{"compound": "MgLiVO4", "space_group": "Cmcm", "system": "pressurized to 5 GPa", "expt.": "MgLiVO4 (Cmcm) at ambient pressure: band gap 3.43 eV (powder, UV-Vis diffuse reflectance)", "method": "PBE0-1/3", "calculated minimum direct band gap [eV]": 6.796}
{"compound": "Ti4STe7", "space_group": "P3m1", "system": "on the lattice of Mo4STe7", "method": "HSE06 hybrid DFT", "near-Fermi-level density of states (DOS, window half-width ≈ 0.4 eV) [states/eV per atom]": 0.259}
{"compound": "Ra4AsP3H4", "space_group": "R3m", "method": "DFT (PBEsol)", "bulk modulus K [GPa]": 32}
{"compound": "HfNbCu", "space_group": "P4/nmm", "method": "HSE06 hybrid DFT", "near-Fermi-level density of states (DOS, window half-width ≈ 0.2 eV) [states/eV per atom]": 0.666}
{"compound": "K2AcLuSe4", "space_group": "P2/m", "method": "DFT (PBEsol)", "polycrystalline transverse sound velocity [km s⁻¹]": 2.004, "Debye characteristic temperature from elastic data [K]": 212.3}
{"compound": "orthorhombic Cu2GeSe3", "system": "(001) plane strained biaxially by +1%, remaining dimensions unchanged", "method": "r²SCAN+D3(BJ)", "near-Fermi-level density of states (DOS, window half-width ≈ 0.2 eV) [states/eV per atom]": 0.137}
{"compound": "Bi2Se2ICl", "space_group": "Cm", "method": "rVV10", "hole effective mass (harmonic mean over directions) [m0]": 0.749, "G_VRH [GPa]": 11.51, "Hill-averaged Young's modulus [GPa]": 29.47, "max. Γ phonon freq. (computed cell) [1/cm]": 183.4, "energy relative to the composition-weighted average of BiSeI and BiSeCl in their P63mc forms [meV/atom]": 8.963, "Poisson's ratio (Hill)": 0.280}
{"compound": "ZnHfN2", "space_group": "P3m1", "system": "uniaxial [0001] strain of +4.5%", "method": "r2SCAN meta-GGA", "cell parameter a [Å]": 3.216, "c-axis lattice parameter [Å]": 5.517, "calculated density [g/cm3]": 9.136, "mean nearest-neighbour (NN) spacing [Å]": 2.070, "minimum distance from Zn to its nearest neighbors [Å]": 1.995, "largest Zn–ligand distance in the first coordination shell [Å]": 2.170}